Computed values

Task: estimate the HSEsol result for cesium monoantimonide in P4₁, no. 76.
Answer: average volume per atom 51.4 Å3/atom
Experiment gives CsSb (P212121) a volume of 46.16 Å³/atom (diffraction).

Task: estimate the r²SCAN+U, quasi-harmonic to first order result for ZnCr2O4 in Fd-3m.
Answer: r2SCAN+U mean linear CTE at room temperature 5.0 ppm/K, mean αL (r²SCAN+U, 300–1000 K) 6.6 ppm/K and average Grüneisen parameter at room temperature (r2SCAN+U) 1.00
Experimentally, it has a linear thermal expansion coefficient of 8.72 10⁻⁶/K (spinel).

Q: What does PBE give for Cr₃FeB₂ in Fdd2, no. 43?
A: The compression modulus is 293 GPa.

Task: estimate the PBE result for BaTl₂ in P6₃/mmc, no. 194.
Answer: average volume per atom 35.9 Å3/atom

Task: estimate the r²SCAN+rVV10 result for potassium acid sulfate in P2₁/c, no. 14.
Answer: volumetric mass density 2.48 g cm⁻³, formation energy with respect to competing phases -9 meV/atom and energy of cohesion 4.24 eV per atom
Experimentally, KHSO4 (mercallite, Pbca) has a density of 2.318 g/cm³ (synthetic).

Q: What does r²SCAN give for Ag6ZrF14 in C2/m?
A: The r2SCAN electronic dielectric constant is 5.74.

Task: estimate the r²SCAN result for Co₃VSe₄ in R3m, no. 160.
Answer: average volume per atom 20.9 Å3/atom

Task: estimate the PBE result for ScTiPt2 in Fm-3m.
Answer: E_form -0.97 eV per atom